DFT results

Calculations on V2FeAgO7 in P-1, No. 2 with r2SCAN+U yield a volume of 12.9 Å³/atom. When it is measured, the volume is 12.93 Å³/atom (293 K, diffraction).

With DFT-r2SCAN, we obtain for GaMo6Ge(201) surface in Pm-3, No. 200 a work function of 4.48 eV.

With the study of adsorption in HSE06+D4 (starting from r2SCAN's structures), we obtain for Cu7Pd6(0001) surface in P63/mmc, No. 194 an adsorption energy of CO by HSE06+D4 of -1.69 eV.

Calculations on Y3SbTe2 in Immm with r2SCAN+rVV10 yield a shear modulus of 34 GPa and a Young's modulus of 87 GPa.

With r2SCAN+rVV10, we obtain for ScSbO4 in Pbcn a volume of 11.9 Å³/atom.

Calculations on the (10-14) surface of KSmS2 in R-3m with band alignment in G0W0 (on r2SCAN's bands) (remark: 4f levels left out) yield an ionisation energy by G0W0 of 6.15 eV, an electron affinity by G0W0 of 2.23 eV, a margin for making hydrogen at pH 7 by G0W0 of 1.79 eV, a margin for making oxygen at pH 7 by G0W0 of 0.89 eV and a limiting margin for splitting neutral water by G0W0 at the most stable face of 0.89 eV.

With DFT-HSE06, we obtain for La3Mo4O16F in P-1 a net moment of 0.00 μB/atom.

With DFT-r2SCAN, we obtain for K2BrCl in R-3m, No. 166 an energy of formation of -2.11 eV/atom.